- Ti3Ag (space group Pm-3m): GGA-PBEsol elastic modulus C44 16.99 GPa, Voigt-Reuss-Hill Poisson ratio ν_VRH 0.427, polycrystalline longitudinal elastic wave velocity v_l 4.886 km/s, polycrystalline transverse sound velocity 1.742 km/s, Debye characteristic temperature from elastic data 231.7 K
- LuVO3 (space group Pm-3m), on the lattice of PrVO3: GGA-PBEsol (remark: doubtful) spin polarization P close to the Fermi level 24.85 %, largest atomic spin magnetic moment 0.406 Bohr magnetons; vs measured: unstrained LuVO3 (distorted perovskite, Pnma): ordered moment 1.18 μB (for V, 4.2 K, neutron diffraction)
- PbSiCSn (space group P3m1): r2SCAN+rVV10 average DOS within approximately ±0.2 eV of the Fermi level 0.281 states/eV per atom
- NbCr4C5 (space group R-3m): GGA-PBEsol formation enthalpy -0.02 eV per atom
- Zr4NbN5 (space group R-3m): r²SCAN average DOS within approximately ±0.2 eV of the Fermi level 0.366 states/eV per atom
- LiAgGa2S4 (space group I-42m), +2.4% biaxial strain in the (001) plane: GGA-PBEsol lattice strain Δd/d_0 of the (001) planes -2.707 %
- GaAlN2 (space group P3m1): GGA-PBEsol (remark: without LO-TO splitting) ω_max(Γ) 699 cm-1
- LaCeBr6 (space group P-6), -1% uniaxial strain along [11-20]: PET-OMat-S (machine-learned potential) E_strain 0.190 meV atom⁻¹, uniaxial stress (+ tensile, − compressive) -0.199 GPa
- zinc monoxide (space group F-43m): WC computed bandgap energy 0.60 eV; vs measured: band gap 3.27 eV (zinc blende)
- ordered Ta0.5Nb0.5P (space group Imm2): SevenNet-l3i5+D3(BJ) (machine-learned potential) lowest optical-branch frequency at the BZ center (negative for an imaginary mode) 133.3 cm-1
- CsCl-type ScRu, +0.75% biaxial strain in the (001) plane: GGA-PBE atomic volume 16.7 Å³/atom; vs measured: unstrained ScRu (Pm-3m): volume 16.43 Å³/atom (diffraction)
- SnZnO2 (space group P4mm): PBE+D3 lowest optical-branch frequency at the BZ center (negative for an imaginary mode) -167.1 cm-1
- KScTi2O6 (space group Fm-3m): MACE-MPA-0 (machine-learned potential) formation enthalpy -2.81 eV per atom
- Ga4AlAsPSb3 (space group Cm), +1.5% uniaxial strain along [001]: HSE06@PBE computed bandgap energy 0.69 eV
- GdLaPd4 (space group F-43m), -2% biaxial strain in the (001) plane: GGA-PBEsol net spin moment 1.17 μ_B/atom
- Ag6SiMoO8 (space group R3), +2.25% biaxial strain in the (10-10) plane: GGA-PBE (remark: doubtful) m_h* (harmonic average over directions) 8.001 m₀